We ran HSE06 on Cu5Au5Sn2 (space group P2) (1 + 1 superlattice) and found that its enthalpy of formation is -0.07 eV/atom.

When TlSb2 (space group P6/mmm) is calculated with r2SCAN, the a-axis lattice constant is 5.526 Å, the length of lattice vector c is 3.290 Å, the crystallographic density Dx is 8.547 g cm⁻³, the mean nearest-neighbour distance is 3.224 Å and the mean nearest-neighbour (NN) distance of thallium for a coordination number of 14 is 3.547 Å.

When SrMgCoGa2 (space group P4/mmm) is calculated with PBEsol, the volume is 20.2 Å^3/atom.

We ran WC on L12 TmAl3 and found that its DOS within ~0.4 eV of EF is 2.343 states/eV per atom, its electron spin polarization in an energy window around EF is -85.28 % and its maximum site-projected spin moment is 1.323 Bohr magnetons.

When Ta2Pd5Ir5 (space group P2/m) (superlattice period 1 + 1) is calculated with AM05+SOC, the DOS within ~0.4 eV of EF is 0.832 states/eV per atom.

We ran HSEsol on Ba4PbP (space group P4/mmm) and found that its DOS within ~0.4 eV of EF is 0.435 states/eV per atom.

When AgAuF4 (space group Pmmm) (superlattice period 1 + 1) is calculated with LDA, the DOS within ~0.4 eV of EF is 0.498 states/eV per atom.

When bcc Au is calculated with r2SCAN, the volume is 17.6 Å^3/atom. Measurements on Au (Fm-3m) find a volume of 16.88 Å³/atom (293 K, diffraction).

We ran HSE12s on Tb2CuInC (space group P4/mmm) and found that its calculated energy gap is 0.00 eV.

We ran PBEsol on Cr3Si-type V3Au and found that its enthalpy of formation is -0.09 eV/atom.

We ran BEEF-vdW on Y2CuAgO4 (space group P-6m2) (superlattice period 1 + 1) and found that its volume is 16.5 Å^3/atom.

We ran DD-r2SCANH on SrAt2 (space group P-3m1) and found that its calculated energy gap is 4.79 eV.

When SrCuAlN (space group P4/nmm) is calculated with PBEsol+D3(BJ)-ATM, the enthalpy of formation is -0.56 eV/atom.

When Sr2MnZnO2SeS (space group P3m1) (superlattice period 1 + 1) is calculated with PBEsol (remark: doubtful: the result may have an error that comes from the set-up or the analysis), the optical absorption threshold at 10 per micron is 3.209 eV.

When Co2ZrSi2 (space group I4/mmm) is calculated with BLYP, the DOS within ~0.4 eV of EF is 0.584 states/eV per atom.

When Cs3Ag2I (space group P4/mmm) is calculated with WC (remark: doubtful: it includes the strain energy of another functional's geometry), the enthalpy of formation is -0.52 eV/atom.

When SiGeS4 (space group P-3m1) (2 + 2 superlattice) is calculated with LDA, the volume is 18.0 Å^3/atom.

When MgNbFe2 (space group Fm-3m) is calculated with r2SCAN, the DOS within ~0.4 eV of EF is 1.063 states/eV per atom, the electron spin polarization in an energy window around EF is -42.53 % and the maximum site-projected spin moment is 2.899 Bohr magnetons.

When KNaNb2O6 (space group P4mm) (superlattice period 2 + 2) is calculated with DD-RSH-CAM, the calculated energy gap is 3.83 eV.

When CsKTl2Pb2 (space group P4mm) is calculated with OFR2, the DOS within ~0.4 eV of EF is 0.403 states/eV per atom.

We ran HSE06 on AgCu2 (space group Cmcm) and found that its DOS within ~0.4 eV of EF is 0.237 states/eV per atom.

When TiSe2 (space group Fd-3m) is calculated with PET-OMat-S (machine-learned potential), the volume is 22.5 Å^3/atom. Experimentally, TiSe2 (P-3m1) has a volume of 21.60 Å³/atom (diffraction).

When hexagonal CdS is calculated with PET-OMAD-S (machine-learned potential), the elastic constant C44 is 14.49 GPa, the ν_VRH is 0.374, the longitudinal acoustic velocity (polycrystalline average) is 4.121 km/s, the speed of sound (shear waves, polycrystal) is 1.851 km/s and the θD from elastic constants is 213.2 K. Experiment gives it a C44 of 15 GPa (wurtzite, 300 K), a Poisson's ratio of 0.364 (isotropic average of measured elastic constants), a longitudinal speed of sound of 4.5 km/s (300 K), a transverse speed of sound of 1.84 km/s (wurtzite) and a Debye temperature of 220 K (wurtzite).

When MgSnO3 (space group Cmcm) is calculated with evGW0@r2SCAN, the calculated energy gap is 4.26 eV. Experimentally, MgSnO3 (phase not stated) has an optical gap of 3.38 eV (film, direct allowed, spray-deposited from 1:1 Mg:Sn solution, annealed at 500 C, Tauc plot).

When WB4 (space group Immm) is calculated with r2SCAN, the volume is 8.5 Å^3/atom. Experimentally, WB4 (P63/mmc) has a volume of 7.42 Å³/atom (diffraction).

We ran WC on Au2ZnGeTe4 (space group I-4) (remark: doubtful: it includes the strain energy of another functional's geometry) and found that its enthalpy of formation is 0.04 eV/atom.

When cubic Laves phase LaAl2 (space group Fd-3m) is calculated with SevenNet-0 (machine-learned potential), the arithmetic mean of the Voigt and Reuss shear moduli is 14.78 GPa, the E_Hill is 41.25 GPa, the elastic constant C11 is 92.43 GPa, the elastic constant C12 is 52.18 GPa, the elastic constant C44 is 12.00 GPa and the ν_VRH is 0.395. Experimentally, LaAl2 (Fd-3m) has a C11 of 144 GPa.

We ran PET-OMAD-S (machine-learned potential) on CsAuTe (space group Cmcm) and found that its volume is 41.4 Å^3/atom. Experimentally, CsAuTe (Pmma) has a volume of 39.55 Å³/atom (diffraction).

We ran WC on α2-Ti3Al (remark: doubtful: it includes the strain energy of another functional's geometry) and found that its enthalpy of formation is -0.29 eV/atom. In the lab, Ti3Al (P63/mmc) shows a formation enthalpy of -23.5 kcal/mol (298 K).

When a two-dimensional crystal of Sb2S2Te (bilayer, 180° twist, S on top of S) is calculated with rev-vdW-DF2, the valence band maximum below the vacuum level is 6.00 eV.

When MgCo2Zn3Si2 (space group P3m1) is calculated with MACE-MPA-0 (machine-learned potential), the enthalpy of formation is -0.25 eV/atom.

We ran HSE06 on delafossite AgScO2 and found that its crystallographic density Dx is 5.540 g cm⁻³, its mean nearest-neighbour distance is 2.085 Å, its a-axis lattice constant is 3.217 Å, its length of lattice vector c is 18.55 Å and its mean nearest-neighbour (NN) distance of scandium for a coordination number of 6 is 2.117 Å. Measurements on it find a = 3.211, c = 18.538 Å (3-layer polytype, powder).